Computed values

- Sn2GeSiO8 (space group Cmmm), -1.2% uniaxial strain along [001]: rigid-ion Morse (force field) volume 10.3 Å³/atom
- chalcopyrite CuInSe₂, under uniaxial strain of -2% in the [001] direction: PBEsol volume 24.0 Å³/atom; vs measured: unstrained CuInSe2 (I-42d): volume 24.30 Å³/atom (293 K, diffraction)
- CuAu-ordered GaAlN₂, under biaxial strain of +1.5% in the (110) plane: PBEsol volume 11.1 Å³/atom
- Sr4LaMn5O13 (space group Pm): PBE+U volume 13.1 Å³/atom
- Ge2Sb2O5 (space group P-3m1): LDA volume 14.0 Å³/atom
- Al₄P₂AsSb (space group No. 25), under uniaxial strain of +1.5% in the [001] direction: PBEsol volume 23.2 Å³/atom
- Ti6BSi2 (space group P-62m), +3% biaxial strain in the (0001) plane: PBE volume 15.2 Å³/atom; vs measured: unstrained Ti6BSi2 (P-62m): volume 14.86 Å³/atom (diffraction)
- cubic perovskite PbSnO₃: LDA volume 13.2 Å³/atom; vs measured: PbSnO3 (Fd-3m): volume 15.39 Å³/atom (diffraction)
- MgCdS₂ (space group No. 160), under biaxial strain of +2% in the (0001) plane: RPBE volume 26.3 Å³/atom
- Ba3Zr2SnO9 (space group Cmmm), at 10 GPa: r²SCAN volume 13.9 Å³/atom
- MgHgZnO₃ (space group No. 8), under 8 GPa: RPBE volume 13.5 Å³/atom
- MgZnSe2 (space group R3m), at 1.5 GPa: PBEsol volume 23.6 Å³/atom
- SnGeSi₂O₈ (space group No. 47): SevenNet-0 (machine-learned potential) volume 9.6 Å³/atom
- Zn₇S₆Se (space group No. 44): MACE-MPA-0 (machine-learned potential) volume 20.7 Å³/atom
- GeSnO4 (space group I41md): rigid-ion Morse (force field) volume 10.7 Å³/atom
- PbHgS₂ (space group No. 156): PBE volume 31.4 Å³/atom